Simulation summary

Q: What does r2SCAN0 give for rock-salt YbS?
A: The lattice constant a is 5.692 Å.
Experimentally, it has a = 5.686 Å (polycrystal, 300 K, X-ray diffraction).